DFT results

formula & space group & case & method & remark & result & expt. \\
\hline
GaSc₃O₆ & R3 & under biaxial strain of +1% in the (0001) plane, other dimensions fixed & PBEsol & - & theoretical smallest direct gap 4.298 eV & - \\
NaAu2 & Fd-3m & -1.5% biaxial strain in the (001) plane & PBEsol & - & volume 20 Å³ per atom & unstrained NaAu2 (Fd-3m): volume 20.16 Å³/atom (diffraction) \\
Hg₂Fe₂OF₆ & Fd-3m & - & PBE+U & - & largest spin moment on one atom 3.840 μB & - \\
beta-NiMn & - & biaxial ε∥ = +1%, (001) plane & PBE & without LO-TO splitting & highest zone-center phonon frequency 242 cm⁻¹ & - \\
HfZrN2 & P4/mmm & +2% biaxial strain in the (001) plane & PBEsol & - & lattice constant a 3.264 Å; lattice constant c 4.500 Å; density 10.31 g/cm³; mean distance to the nearest neighbour 2.250 Å; shortest distance from N to its first shell of neighbours 2.250 Å; longest distance from N to its first shell of neighbours 2.308 Å & - \\
B₂NAs & R3m & - & PBE & - & volume 10 Å³ per atom & - \\
Si₂GeO₆ & C2 & - & PBE & - & lattice constant a 8.803 Å; lattice constant b 4.998 Å; lattice constant c 5.572 Å; density 3.045 g/cm³; mean distance to the nearest neighbour 1.645 Å; β of the conventional cell 90.65 ° & - \\
L12 Fe₃Al & - & - & PET-OMat-S (machine-learned potential) & - & volume 12 Å³ per atom & - \\
ordered Ba₀.₅Ca₀.₅SnO₃ & P4/mmm & - & LDA & - & elastic constant C44 73.53 GPa; Poisson's ratio (Hill average) 0.271; longitudinal speed of sound in a polycrystal 6.737 km/s; transverse speed of sound in a polycrystal 3.773 km/s; elastic Debye temperature 528.9 K & - \\
TiMoAl₆ & P4/mmm & under uniaxial strain of -1% in the [001] direction & EAM (force field) & doubtful: it relaxed to a cell whose proportions differ from the given one's by over 8% & energy relative to the unstrained cell 0.204 meV/atom; uniaxial stress, positive in tension -0.404 GPa & - \\
ZrMoN₂ & P-6m2 & biaxial ε∥ = +1%, (10-10) plane & SevenNet-0 (machine-learned potential) & - & energy relative to the unstrained cell 2.596 meV/atom; mean in-plane stress, positive in tension 3.900 GPa & - \\
ordered Hf₀.₅Zr₀.₅S₂ & P2/m & biaxial ε∥ = -2%, (100) plane & PBE+D3(BJ) & doubtful & static dielectric constant 36 & - \\
HfFe₂ & Fd-3m & - & r2SCAN & - & net magnetic moment 1.2 μB per atom & net moment 1.12 μB/atom (at 4.2 K) \\
RuCoPd₂Si₈ & P4mm & biaxial ε∥ = -3%, (001) plane & WC & - & density of states within about 0.4 eV of the Fermi level 0.307 states/eV per atom & - \\
ordered Si₁.₅Sn₀.₅C & P3m1 & - & rev-vdW-DF2 & doubtful: the k-mesh, or the interpolation on it, may be too coarse & density of states within about 0.2 eV of the Fermi level 0.327 states/eV per atom & - \\
Ga3As3H2 & - & sheet, on the lattice of Ga3P3H2 & PBEsol & doubtful & electron affinity 2.0 eV & - \\
HfWB₂ & Amm2 & - & MACE-MPA-0 (machine-learned potential) & - & formation energy -0.7 eV per atom & - \\
Bi₃TiAl₂O₉ & P4/mmm & - & PBEsol & - & formation energy -2.1 eV per atom & - \\
HfGeO₄ & Cmmm & - & GW (G0W0@PBE) & - & theoretical band gap 3.0 eV & - \\
FeMoPSb & Pm & - & r2SCAN & - & density of states within about 0.2 eV of the Fermi level 0.610 states/eV per atom; spin polarisation near the Fermi level -5.25 %; largest spin moment on one atom 1.921 μB & - \\
K2BiAsSnS6 & P3 & +1% biaxial strain in the (0001) plane & r2SCAN & - & hole mass (harmonic mean over directions) 1.115 m_e; energy relative to the unstrained cell 1.462 meV/atom; mean in-plane stress, positive in tension 0.914 GPa & - \\
RbLuSn2O6 & Amm2 & at 1.5 GPa & HSE06@PBE & - & theoretical smallest direct gap 3.840 eV & - \\
Sr₂Cu₃O₄Br₂ & I4/mmm & under uniaxial strain of -1% in the [001] direction & r2SCAN & - & density of states within about 0.4 eV of the Fermi level 0.179 states/eV per atom; spin polarisation near the Fermi level 14.57 %; largest spin moment on one atom 0.624 μB & - \\
BC₂As & Pmm2 & - & PBE & - & density of states within about 0.2 eV of the Fermi level 0.014 states/eV per atom & - \\